DFT results

PBE run on rhombohedral CdBe3S2Te2 (R3m), (11-20) face, 3.9 Å film finished: average nearest-neighbor distance ⟨dNN⟩ = 2.200 Å, film thickness (nucleus to nucleus) = 2.591 Å, minimum interatomic distance = 2.004 Å
rev-vdW-DF2 run on monoclinic Sn3GeO4 (P21), 2D slab, 1 layer finished: average nearest-neighbor distance ⟨dNN⟩ = 2.058 Å, thickness t measured between outermost atomic centres = 2.860 Å, a = 3.847 Å, b = 6.476 Å
PW91 run on α-germanium selenide (Pnma), 2D slab, 2 layers finished: ionisation energy = 4.57 eV; vs lab value: GeSe (orthorhombic layered, Pnma): ionisation energy 5.48 eV (XPS)
PBEsol0 run on orthorhombic hafnium titanate (Pmma), Pd dopant on a Ti site (Pd_Ti), 1 in 4 finished: calculated widest gap in the density of states around EF = 3.346 eV, calculated highest occupied to lowest unoccupied eigenvalue gap = 3.346 eV; vs lab value: HfTiO4 (orthorhombic, Pbcn): optical gap 3.42 eV (nanostructure, nanocrystalline sputtered film, allowed indirect transition, optical transmission)
PBEsol run on wurtzite aluminum nitride, C dopant on a N site (C_N), 6.25% C finished: M_tot per cell = 1 Bohr magnetons, largest on-site spin moment = 0.175 Bohr magnetons
MACE-MPA-0 (machine-learned potential) run on cubic MoCr (Pm-3m) finished: average volume per atom = 13.7 Å3/atom
GFN1-xTB (tight binding) run on orthorhombic MoW2NbSe8 (Pmm2), neutral interstitial O atom (O_i), 24-atom cell finished: near-Fermi-level density of states (DOS, window half-width ≈ 0.4 eV) = 0.115 states/eV per atom
PBE run on In2Bi (P63/mmc), neutral In vacancy (11-fold site), 36-atom cell, In-rich (remark: doubtful: it includes the strain energy of another functional's geometry) finished: E_f = 0.14 eV
PBEsol run on monoclinic GST (Cm) finished: a = 13.34 Å, b = 5.980 Å, unit cell dimension c = 9.418 Å, theoretical density = 6.364 g cm⁻³, average nearest-neighbor distance ⟨dNN⟩ = 2.847 Å, lattice parameter β (conventional cell) = 134.5 deg; vs lab value: Ge2Sb2Te5 (trigonal, P-3m1): density 6.35 g/cm³ (single crystal, X-ray density)
PBE+D3 run on monoclinic AlGaInAs3 (Pm) finished: me* = 0.04 mₑ
rev-vdW-DF2 run on Mn8Ru4SiGe3 (P-43m) (remark: doubtful: it includes the strain energy of another functional's geometry) finished: formation energy per atom = -0.21 eV per atom
LDA run on orthorhombic MoTi (Cmmm), (010) face, 18.4 Å film finished: average nearest-neighbor distance ⟨dNN⟩ = 2.613 Å, film thickness (nucleus to nucleus) = 16.07 Å, minimum interatomic distance = 2.611 Å